Simulation summary

Formula; Space group; System; Method; Average volume per atom [Å3/atom]; measured
TiCoCu2; P4mm; at 4.5 GPa; DFT-PBEsol; 12; -
cubic perovskite SrZrO3; -; -; vdW-DF; 15; SrZrO3 (Pnma): volume 13.79 Å³/atom (diffraction)